DFT results

At the PBEsol level, Hf3Sc3Hg2PbN5 [P3m1] shows a formation energy of -1.48 eV per atom.
At the HSE06 level, W5Sr7O22 [P-1] shows a formation energy of -2.68 eV per atom.
At the r2SCAN level, Pt2Co3Fe [Cmmm] shows a formation energy of -0.14 eV per atom.
According to r2SCAN, La2O2(O2) [C2/m] has a formation energy of -3.15 eV per atom.
At the r2SCAN level, ZrCe2O6 [C2/c] shows a formation energy of -3.68 eV per atom.
According to HSEsol, BaCd18Zn17Se36 [I-42m] has a formation energy of -0.81 eV per atom.
According to r2SCAN, Pt3Sc [P63/mmc] has a formation energy of -1.10 eV per atom. In experiments on Pt3Sc (Pm-3m), the formation enthalpy is -380 kJ/mol.
According to BEEF-vdW, Tl2ThLi [Fm-3m] has a formation energy of -0.05 eV per atom.
According to r2SCAN, Ti8C2N5 [P41212] has a formation energy of -1.67 eV per atom.
At the r2SCAN level, Ir3AuSn4 [P21/c] shows a formation energy of -0.23 eV per atom.
According to PBEsol, WV [Fd-3m] has a formation energy of -0.08 eV per atom.
At the r2SCAN+U level, Mo4AlNiCs2O16 [P-1] shows a formation energy of -2.07 eV per atom.
According to r2SCAN, bismuth tungstate (Bi2WO6) [C2] has a formation energy of -1.83 eV per atom. As measured, Bi2WO6 (Pca21) has a formation enthalpy of -1441 kJ/mol (oxide-melt solution calorimetry).
According to rev-vdW-DF2, lead sulfide (PbS) [P-6m2] has a formation energy of -0.55 eV per atom. As measured, PbS (Fm-3m) has a formation enthalpy of -100.4 kJ/mol (298 K).
According to HSE06, NiGeSi2P4 [I-4] has a formation energy of -0.26 eV per atom.
At the r2SCAN level, Ni33O32 [P-42m] shows a formation energy of -1.05 eV per atom.